First-principles data

According to DFT (LDA), a sheet of W2Se3S [Cm] (2 layers) (remark: doubtful) has an IP of 5.31 eV.

According to hybrid DFT (HSE06), the (112̄0) rhombohedral ordered InAs₀.₄Sb₀.₆ surface [R3m, #160] (6.7 Å thin film) has an IP of 5.10 eV.

At the DFT (LDA) level, a two-dimensional structure of antimonselite (antimony(III) selenide) (2 monolayers) shows an IP of 5.05 eV. Experimentally, Sb2Se3 (orthorhombic, Pbnm setting, Pnma) has an ionisation energy of 5.13 eV ((100) face, XPS valence band edge and secondary electron cut-off).

At the PBE+D3 level, a two-dimensional structure of SnSb₂Te₄ shows an IP of 4.62 eV.

According to PBE+rVV10L, a two-dimensional structure of 1T-hafnium disulphide [P3̄m1, #164] (2 monolayers) has an IP of 6.37 eV.

At the HSEsol level, the (001) surface of FeSi-type OsSi [P213] (7.1 Å film) (remark: doubtful: the step to a band edge, which was taken from another method's bands, may not hold here) shows an IP of 5.18 eV.

At the DFT-PBE level, the (010) monoclinic Ga₂GeSiO₇ surface [Cm, #8] (12.2 Å thin film) shows an IP of 7.21 eV.

According to PBE+D3(BJ), a two-dimensional structure of rhombohedral BiSbSe₃ [R3m, #160] (3 monolayers) (remark: doubtful) has an IP of 5.34 eV.

At the PBE0@PBE level, the (112̄0) trigonal ordered Ga₀.₅Al₀.₅N surface [P3m1, #156] (4.7 Å thin film) shows an IP of 6.69 eV.

According to HSE06@PBE, a two-dimensional structure of orthorhombic aluminum oxide chloride [Pmmn, #59] (1 layer thick) has an IP of 8.87 eV.

At the r2SCAN+D3(BJ) level, a two-dimensional structure of rhombohedral Sb₂Se₂Te [R3̄m, #166] (1 layer thick) shows an IP of 5.59 eV.

At the hybrid DFT (HSE06) level, the (112̄0) trigonal MgCdZn₂O₄ surface [P3m1, #156] (8.4 Å thin film) shows an IP of 6.81 eV.

At the DFT-PBE level, the (110) tetragonal Sc₂InN₃ surface [I4/mmm, #139] (4.5 Å thin film) shows an IP of 3.81 eV.

At the PBE0@PBE level, a two-dimensional structure of rhombohedral ZnSnS₂ [R3m, #160] (4 monolayers) (remark: doubtful) shows an IP of 6.01 eV.

According to DFT-PBEsol, the (010) orthorhombic rubidium aluminate surface [Pna2₁, #33] (11.9 Å thin film) has an IP of 4.43 eV.

According to HSE06@PBE, the (112̄0) trigonal ordered Mg₀.₅Zn₀.₅Se surface [P3m1, #156] (6.1 Å thin film) has an IP of 6.61 eV.